Q: What does HSE06 hybrid DFT give for hexagonal EuPt in P63/mmc, No. 194?
A: The volume per atom is 27 Å^3/atom.

Task: estimate the PET-OMat-S (machine-learned potential) result for tetragonal NbCrF6 in P4/mmm, No. 123.
Answer: volume per atom 18 Å^3/atom
In the lab, NbCrF6 (I4/mmm) shows a volume of 16.22 Å³/atom (293 K, diffraction).

Task: estimate the MACE-MPA-0 (machine-learned potential) result for Ti3Ru2Fe in P4/mmm.
Answer: volume per atom 14 Å^3/atom

Q: What does HSE06 hybrid DFT give for monoclinic Pb2CdS2Se in C2/m, No. 12?
A: The volume per atom is 25 Å^3/atom.